Calculated properties

Task: estimate the PBE+SOC result for palladium at the iridium position (next to 8 Ir and 4 Li) in orthorhombic Ir3Li (#44) (16.7% Pd).
Answer: N(E) within ~0.4 eV of EF 0.723 states/eV per atom

Q: What does PBE+D3(BJ) give for rhombohedral Bi2Te3 (dibismuth tritelluride) (#166)?
A: The V/N is 33.4 A^3/atom.
In the lab, it shows a volume of 33.95 Å³/atom (diffraction).

Task: estimate the r2SCAN result for the neutral fluorine interstitial in trigonal tellurium (#152) (27-atom cell, from the pure elements) (remark: doubtful: it includes the strain energy of another functional's geometry).
Answer: E_f -1.49 eV

Q: What does PBEsol give for the (10-10) surface of Hf2TaC3 (P-3m1) (11.1 Å film)?
A: The E_vac − EF is 3.82 eV.

Task: estimate the PBE result for antimony at the germanium position in rhombohedral Mg2GeSiO6 (#146) (1 in 4).
Answer: lattice constant a 4.969 Å, unit cell dimension c 13.76 Å, ⟨dNN⟩ (dopant site, 6-fold coordination) 2.116 Å and relative change in volume per atom 2.698 %

Task: estimate the PBEsol result for a rhombohedral ZnCu(10-10) slab (#166) (5.3 Å film).
Answer: average distance from each atom to its closest neighbor 2.477 Å, distance between the top and bottom atomic planes of the slab 4.512 Å and smallest interatomic separation 2.437 Å

Q: What does PBEsol give for triclinic LaB2O4Br (#2)?
A: The hole effective mass (harmonic mean over directions) is 1.530 m0.

Q: What does optB88-vdW give for zirconium at the hafnium position in rock-salt hafnium(IV) carbide (#225) (1 in 16)?
A: The N(E) within ~0.4 eV of EF is 0.141 states/eV per atom.

Q: What does PBE give for IrNi2Au (Pmmm)?
A: The N(E) within ~0.2 eV of EF is 1.398 states/eV per atom, the average Fermi velocity is 2.200 10⁵ m/s, the spin polarization P close to the Fermi level is -8.06 % and the largest atomic spin magnetic moment is 0.428 μ_B.

Task: estimate the PBEsol result for monoclinic Al3Cu2 (#12).
Answer: lattice constant a 9.004 Å, b lattice parameter 2.801 Å, unit cell dimension c 6.332 Å, ρ 4.998 g/cm^3, average distance from each atom to its closest neighbor 2.555 Å and interaxial angle β in the conventional cell 120.0 deg

Task: estimate the r2SCAN result for a neutral vacancy on the hafnium sublattice (site 1 of 2) in monoclinic TiHf2N3 (#12) (36-atom cell).
Answer: N(E) within ~0.4 eV of EF 0.325 states/eV per atom

Q: What does PBE give for a δ′-dititanium nitride(001) slab (#141) (13.2 Å film) (remark: doubtful: it includes the strain energy of another functional's geometry)?
A: The surface energy γ is 1.89 J/m2.

Task: estimate the rev-vdW-DF2 result for a 2D slab of rhombohedral ordered InTe0.5Se0.5 (#160) (1 layer).
Answer: formation energy from the elements -0.33 eV per atom

Task: estimate the PET-OMAD-S (machine-learned potential) result for diamond (carbon).
Answer: V/N 5.6 A^3/atom
When it is measured, the volume is 5.67 Å³/atom (diffraction).

Task: estimate the PBEsol+D3 result for a neutral Li-on-In antisite in LiInO2 (P4/nmm) (under +1.5% of biaxial strain in the (001) plane (on the ordered crystal's own axes), 32-atom cell).
Answer: net spin magnetization integrated over the cell 2 μ_B and largest atomic spin magnetic moment 0.409 μ_B

Task: estimate the PBE result for germanium at the phosphorus position in rhombohedral Ga2NP (#160) (1 in 7).
Answer: N(E) within ~0.4 eV of EF 0.139 states/eV per atom